{"formula": "CuSe3Br", "sg": "Pmna", "xc": "PBEsol, Reuss's bound at 300 K, on the crystal relaxed again in that", "bulk modulus [GPa]": 13}
{"formula": "germanium", "xc": "r2SCANh", "bulk modulus [GPa]": 75, "expt.": "bulk modulus 75 GPa (4-coordinated)"}
{"formula": "zircon-type terbium orthovanadate", "xc": "r2SCAN0", "bulk modulus [GPa]": 149, "expt.": "bulk modulus 122 GPa (zircon, powder, 300 K, high-pressure synchrotron XRD)"}
{"formula": "lithium metagermanate", "sg": "Cmc21", "xc": "HSEsol", "bulk modulus [GPa]": 76}
{"formula": "jadarite (NaLiHSiB3O8)", "xc": "r2SCAN+rVV10", "bulk modulus [GPa]": 61}
{"formula": "calcia", "xc": "PBE0", "bulk modulus [GPa]": 115, "expt.": "bulk modulus 111 GPa (300 K)"}
{"formula": "rhombohedral tetraboron carbide", "xc": "DFT (LDA)", "bulk modulus [GPa]": 243, "expt.": "bulk modulus 233.3 GPa (rhombohedral boron carbide, ceramic, 300 K, resonant ultrasound spectroscopy)"}
{"formula": "calcite-type cobalt(II) carbonate", "xc": "PBE+U, Reuss's bound, as under hydrostatic pressure", "bulk modulus [GPa]": 109, "expt.": "bulk modulus 125 GPa"}
{"formula": "rhenium tetraboride", "sg": "P63/mmc", "xc": "r2SCAN+rVV10", "bulk modulus [GPa]": 325}
{"formula": "inverse spinel NFO", "sg": "Imma", "xc": "optB86b-vdW", "bulk modulus [GPa]": 182, "expt.": "NiFe2O4 (spinel, Fd-3m): bulk modulus 182 GPa"}
{"formula": "As2 In2 Sr1", "sg": "P63/mmc", "xc": "r2SCAN+D4", "bulk modulus [GPa]": 52}
{"formula": "TiOCl", "sg": "Pmmn", "xc": "r2SCAN, Reuss's bound, as under hydrostatic pressure", "bulk modulus [GPa]": 17, "expt.": "bulk modulus 31 GPa (orthorhombic layered oxyhalide, ambient-pressure phase, 300 K, synchrotron x-ray powder diffraction)"}
{"formula": "CsCl-type CsI", "sg": "Pm-3m", "xc": "r2SCAN+rVV10, Reuss's bound at 300 K", "bulk modulus [GPa]": 12, "expt.": "bulk modulus 11.9 GPa (B2 (CsCl-type))"}
{"formula": "table salt", "xc": "optB86b-vdW", "bulk modulus [GPa]": 27, "expt.": "bulk modulus 24.9 GPa"}
{"formula": "KAl3(SO4)2(OH)6", "sg": "R-3m", "case": "on the r2SCAN structure", "xc": "RPA", "remark": "Reuss's bound; only a stand-in for this quantity", "bulk modulus [GPa]": 55}
{"formula": "2H-molybdenum(IV) selenide", "xc": "PBE, Reuss's bound, as under hydrostatic pressure", "bulk modulus [GPa]": 2, "expt.": "bulk modulus 45.7 GPa (2H, high-pressure X-ray diffraction)"}
{"formula": "rhombohedral praseodymium orthoaluminate", "xc": "DFT-HSE06", "bulk modulus [GPa]": 204}
{"formula": "RDP", "sg": "I-42d", "xc": "DFT (LDA)", "bulk modulus [GPa]": 37}
{"formula": "Y-124", "sg": "Cmmm", "xc": "optB86b-vdW, Reuss's bound, as under hydrostatic pressure", "bulk modulus [GPa]": 112, "expt.": "bulk modulus 112 GPa (powder, fitted with B' = 8, high-pressure X-ray diffraction)"}
{"formula": "zirconium silicon sulfide", "sg": "P4/nmm", "xc": "revTPSS", "bulk modulus [GPa]": 137, "expt.": "bulk modulus 141 GPa (tetragonal PbFCl-type, high-pressure synchrotron XRD)"}
{"formula": "calcium titanosilicate", "sg": "C2/c", "xc": "vdW-DF-cx", "bulk modulus [GPa]": 129, "expt.": "bulk modulus 131.4 GPa (titanite A2/a, isothermal, high-pressure A2/a phase, fit to data above 3.6 GPa, K' fixed at 4, high-pressure X-ray diffraction)"}
{"formula": "CoP", "sg": "Pnma", "xc": "DFT-r2SCAN", "bulk modulus [GPa]": 200}
{"formula": "C15 ZrMo2", "xc": "revTPSS", "bulk modulus [GPa]": 203, "expt.": "bulk modulus 200.4 GPa"}
{"formula": "triclinic copper(II) tungstate", "xc": "r2SCAN+D3, Reuss's bound, as under hydrostatic pressure", "bulk modulus [GPa]": 100, "expt.": "bulk modulus 139 GPa (triclinic cuproscheelite, high-pressure powder x-ray diffraction)"}